[r²SCAN+rVV10] CsCl-type silver chloride: V/N = 19.1 A^3/atom [measured: AgCl (Fm-3m): volume = 21.33 Å³/atom (diffraction)]
[r²SCAN] potassium tetrasilicate [P-3, #147]: net magnetization = 0.00 μB/atom
[LDA] BaGeB2O6 [R-3, #148], compare: mixture: volume V calculated within the local density approximation (LDA) = 11.31 A^3/atom, LDA-calculated formation enthalpy ΔH_f at 0 K = -2.695 eV per atom
[r²SCAN] RbSbS2 [P-1, #2]: heat of formation = -0.86 eV per atom